Simulation summary

DFT (PBEsol) predicts that IrRhNi2Al4 (R-3m) has an elastic constant C$_{33}$ of 352.1 GPa, an elastic constant C$_{44}$ of 40.07 GPa, a Hill-averaged Poisson ratio of 0.410, a v$_L$ (polycrystal) of 5.382 km s⁻¹, an isotropic aggregate V$_S$ of 2.103 km s⁻¹ and an elastic Debye temperature θ$_D$ of 304.6 K.
DFT (PBEsol) gives Y3AlO6 (R3) (at 3 GPa) a volume change of -1.978 %.
LAK predicts that Rb$_2$GeBr$_2$I$_2$ (I4/mmm) has an electron band mass of 0.22 mₑ.
hybrid DFT (HSE06) predicts that a 2D slab of GeO has a calculated energy gap of 3.33 eV.
r2SCANh gives Al$_4$SiC$_4$ (P6$_3$mc) (-2% uniaxial strain along [0001]) a calculated energy gap of 2.04 eV. When unstrained Al4SiC4 (hexagonal wurtzite-type Al4SiC4, P63mc) is measured, the band gap is 2.5 eV (phase modulated spectroscopic ellipsometry).
WC predicts that Mn$_3$Sn$_2$Se$_2$ (R-3m) (no spin) has a calculated energy gap of 0.00 eV.
DFT (r2SCAN) gives stannite Cu$_2$HgSnS$_4$ (-2% biaxial strain in the (001) plane) a mean atomic volume of 21.0 Å^3/atom.
BEEF-vdW predicts that FeGe$_2$ (I4/mcm) (+3% shear strain between [110] and [001]) has a calculated energy gap of 0.00 eV. When unstrained FeGe2 (I4/mcm) is measured, the band gap is 0 eV (metallic, no gap).
BLYP gives Ta2V3Rh (R-3m) a min. optical phonon freq. at Γ (imag. as negative) of 112.8 1/cm.
hybrid DFT (HSE06) predicts that Be$_2$ZnCd$_2$SSe$_4$ (Cc) (P1 order with 58% unlike pairs) has a configurational energy relative to the ordered Cm structure containing 42% unlike pairs of -0.706 meV atom⁻¹.
DFT (r2SCAN) predicts that TiMnV$_4$Mo$_2$ (Pmmn) (-2.4% biaxial strain in the (001) plane) has a maximum first-shell Ti–neighbour separation r$_{max}$ of 3.109 Å and an ε$_⊥$ (normal to the (001) plane) of 2.880 %.
TASK gives KSrAs (P4/nmm) a strong-absorption onset (α = 10 μm⁻¹) of 3.575 eV, a R(589 nm) of 13.45 %, a real refractive index (589 nm) of 2.158, an imaginary part of the refractive index at 589 nm of 0.000, a real refractive index (193 nm) of 1.277 and an imaginary part of the refractive index at 193 nm of 1.414.